First-principles data

At the HSE06@PBE level, a (11-20) film of CaPbTe2 (about 9 Å thick ({110} on the underlying cubic axes), with Se for the outermost Te) shows an ionization potential of 4.87 eV.

According to PBE+D4, the B2 KCl (110) surface (13.6 Å film) has an ionization potential of 5.56 eV. Measurements on KCl (Fm-3m) find an ionisation energy of 8.6 eV (slow-electron absorption).

At the DFT (PBEsol) level, the trigonal SnGe2SeTe2 (11-20) surface [P3m1, no. 156] (8.4 Å film) shows an ionization potential of 4.62 eV.

At the PBE0@PBE level, a free-standing 2D crystal of orthorhombic SnPbO2 [Imma, no. 74] (1 layer) shows an ionization potential of 5.67 eV.

According to HSEsol, a free-standing 2D crystal of BiSb3Se2S2Te2 has an ionization potential of 6.21 eV.

According to vdW-DF-C09, the trigonal GaScN2 (11-20) surface [P3m1, no. 156] (10.2 Å film) has an ionization potential of 4.27 eV.

At the DFT (PBE) level, the orthorhombic Ga2InPAs2 (100) surface [Imm2, no. 44] (8.1 Å film) shows an ionization potential of 4.90 eV.

At the DFT (PBEsol) level, the rhombohedral InAgTe2 (11-20) surface [R3m, no. 160] (8.8 Å film) shows an ionization potential of 4.59 eV.

According to DFT (r2SCAN), the B1 AgCl (001) surface (5.4 Å film) has an ionization potential of 6.01 eV. In the lab, AgCl (Fm-3m) shows an ionisation energy of 7.55 eV (UPS).

At the r2SCAN+D3(BJ) level, a free-standing 2D crystal of Ga6Te2SSe3 (remark: doubtful) shows an ionization potential of 5.79 eV.

According to PBE+D3(BJ), the orthorhombic Ag3PS4 (100) surface [Pmn21, no. 31] (15.1 Å film) has an ionization potential of 5.56 eV.

According to DFT-LDA, the antifluorite K2S (111) surface (4.2 Å film) has an ionization potential of 3.39 eV.

According to rSCAN, a free-standing 2D crystal of orthorhombic MoWTe4 [Pmma, no. 51] (1 layer) has an ionization potential of 4.96 eV.

At the HSEsol level, the trigonal Al2InSb3 (11-20) surface [P3m1, no. 156] (8.8 Å film) shows an ionization potential of 5.25 eV.

At the rev-vdW-DF2 level, a free-standing 2D crystal of monoclinic ZrHf2SSe5 [Cm, no. 8] (1 layer) shows an ionization potential of 5.81 eV.

At the HSE06@PBE level, the monoclinic GeSi3 (100) surface [P2/m, no. 10] (12.8 Å film, hydrogen-capped) shows an ionization potential of 5.01 eV.

According to DFT-LDA, the (11-20) surface of LiAgCl2 [R3m] (6.0 Å film) has an ionization potential of 6.66 eV.

At the vdW-DF-cx level, the AlN (10-10) surface (8.1 Å film) shows an ionization potential of 5.66 eV. Experimentally, AlN (P63mc) has an ionisation energy of 9.5 eV (air-exposed epitaxial film, unchanged after sputter and anneal, synchrotron ARUPS).

According to HSE06+D3(BJ), the monoclinic ZnMg3O4 (010) surface [C2/m, no. 12] (7.6 Å film) has an ionization potential of 5.65 eV.

According to hybrid DFT (HSE06), the cubic AlP (110) surface (7.8 Å film) has an ionization potential of 6.28 eV.

According to DFT (PBE), the Si (111) surface (15.7 Å film, hydrogen-capped) has an ionization potential of 4.73 eV.

According to DFT (PBEsol), the rhombohedral SnPbSSe (11-20) surface [R3m, no. 160] (4.2 Å film) has an ionization potential of 4.72 eV.

At the PBE+D3 level, the α-quartz SiO2 (0001) surface [P3221, no. 154] (9.1 Å film) shows an ionization potential of 8.34 eV. In experiments on SiO2 (amorphous), the ionisation energy is 9.4 eV.

At the DFT (PBE) level, the (100) surface of Ga2AlAs3 [Imm2] (8.0 Å film) shows an ionization potential of 5.09 eV.